Simulation summary

Hf2PtS6 (R-3) was studied in r²SCAN+D3(BJ), where its volume equals 21.3 Å³/atom. beta-CuCNS (P63mc, hexagonal) was studied in r²SCAN, where its harmonic average of the effective mass of holes over crystal directions equals 0.789 m₀. BaTaO3 (Pm-3m) was studied in PET-MAD-S 1.6 (machine-learned potential), where its volume equals 13.6 Å³/atom. Sr2BiI (R-3m) was studied in MACE-MPA-0 (machine-learned potential), where its heat of formation equals -1.30 eV per atom. Li3VO4 (C2/m, monoclinic) was studied in r²SCAN, where its volume equals 8.2 Å³/atom. Experimentally, Li3VO4 (Pmn21) has a volume of 10.65 Å³/atom (diffraction). CrN (I4/mmm, tetragonal) (+1% biaxial strain in the (110) plane) was studied in MVS, where its net magnetic moment μ equals 0.00 μB/atom. Zr3Pt2NiGe3 (P3m1, trigonal) (+0.5% biaxial strain in the (11-20) plane) was studied in GGA-PBEsol (remark: doubtful), where its effective mass of electrons equals 1.13 m₀. Within SevenNet-0 (machine-learned potential), CaF2 (P63/mmc, hexagonal) (at 4 GPa) is found to have a volume of 11.9 Å³/atom. As measured, CaF2 (Fm-3m) at ambient pressure has a volume of 13.59 Å³/atom (298 K, diffraction). Within optPBE-vdW, Mg4Zr4NiPd7 (Cm, monoclinic) is found to have a density of states N(E) averaged over approximately E_F ± 0.4 eV of 0.644 states/eV per atom. Se3Te2 (Cc, monoclinic) (+1.2% biaxial strain in the (001) plane) was studied in rev-vdW-DF2, where its volume equals 35.4 Å³/atom. Sr2HfFeO6 (Fm-3m, cubic) was studied in WC, where its net magnetic moment μ equals 0.20 μB/atom. BaAg2Ga (R-3m) was studied in r²SCAN, where its density of states N(E) averaged over approximately E_F ± 0.2 eV equals 0.528 states/eV per atom and its Fermi velocity averaged over the Fermi surface equals 5.852 10⁵ m/s. Within HSE, Zr2Mo2CrC5 (R3m) (+1% uniaxial strain along [0001]) is found to have a calculated energy band gap of 0.00 eV. SrCaSnGeSe4 (P-1, triclinic) was studied in GGA-PBEsol (remark: doubtful: it relaxed to a cell whose proportions differ from the given one's by over 8%), where its effective mass of electrons equals 0.41 m₀. Within r²SCAN, Al2SnN (P63/mmc, hexagonal) is found to have a volume of 15.1 Å³/atom. Within r²SCAN, GaBiSe2Te (P3m1) (+0.8% biaxial strain in the (0001) plane) is found to have a density of states N(E) averaged over approximately E_F ± 0.2 eV of 0.054 states/eV per atom. Within MACE-MPA-0 (machine-learned potential), BaNi2Si (P63/mmc, hexagonal) is found to have a heat of formation of -0.43 eV per atom. LuNbO4 (I41/a) (on the lattice of LuBiO4) was studied in r²SCAN+D3(BJ) (remark: doubtful), where its harmonic average of the effective mass of holes over crystal directions equals 2.268 m₀. Within mBEEF, Sc4CoPt2Pd (R-3m, rhombohedral) is found to have a density of states N(E) averaged over approximately E_F ± 0.2 eV of 0.579 states/eV per atom. InScBrI3 (P1, triclinic) was studied in MGGAC, where its effective mass of electrons equals 2.57 m₀. In2TiF6 (P-3m1) (+1.6% uniaxial strain along [1-100]) was studied in WC, where its calculated min. direct gap equals 2.669 eV. Within MACE-MPA-0 (machine-learned potential), PbGe3SSe3 (Cm, monoclinic) is found to have a volume of 24.8 Å³/atom. Ba2LuBiO6 (P4/mmm, tetragonal) (P4/mmm order with 33% unlike pairs) was studied in r²SCAN, where its volume equals 15.8 Å³/atom. FeMn2Ni (P2/m, monoclinic) was studied in RPA@PBEsol (remark: doubtful: it includes the strain energy of another functional's geometry), where its heat of formation equals 0.06 eV per atom. Within PET-MAD-S 1.6 (machine-learned potential), Sc4GeSe3 (P2/c, monoclinic) (-2% biaxial strain in the (001) plane) is found to have a total energy per atom referenced to zero strain of 7.370 meV per atom and an average in-plane stress (tensile positive) of -2.856 GPa. inverse Heusler Mn2CoAl was studied in HSE (remark: doubtful), where its calculated energy band gap equals 0.00 eV. CsCl-type CoSi (Pm-3m) was studied in r²SCAN-L, where its density of states N(E) averaged over approximately E_F ± 0.2 eV equals 0.729 states/eV per atom, its Fermi velocity averaged over the Fermi surface equals 2.387 10⁵ m/s, its spin polarization near E_F equals -67.12 % and its largest local magnetic moment (spin contribution) equals 0.770 μ_B. Within DFT-LDA, Zr2SnSe6 (C2/m, monoclinic) is found to have a calculated min. direct gap of 0.541 eV. Within BEEF-vdW, NbVN (P4/nmm, tetragonal) is found to have a density of states N(E) averaged over approximately E_F ± 0.2 eV of 0.479 states/eV per atom, an isotropic shear modulus μ (Hill approximation) of 143.8 GPa, a Hill Young's modulus E_H of 363.7 GPa, a stiffness matrix element C12 of 182.3 GPa, a stiffness matrix element C13 of 153.9 GPa and a stiffness matrix element C33 of 416.6 GPa. Within DFT-LDA, Cd6Au (R-3) (remark: doubtful: it relaxed to a cell whose proportions differ from the given one's by over 8%) is found to have a volume of 19.1 Å³/atom. Within r²SCAN, Ru3Pt (Imm2, orthorhombic) is found to have a density of states N(E) averaged over approximately E_F ± 0.2 eV of 1.045 states/eV per atom and a Fermi velocity averaged over the Fermi surface of 4.017 10⁵ m/s. W5Co (Cmmm, orthorhombic) (-2.25% uniaxial strain along [100]) was studied in HSE (remark: doubtful), where its volume equals 15.1 Å³/atom.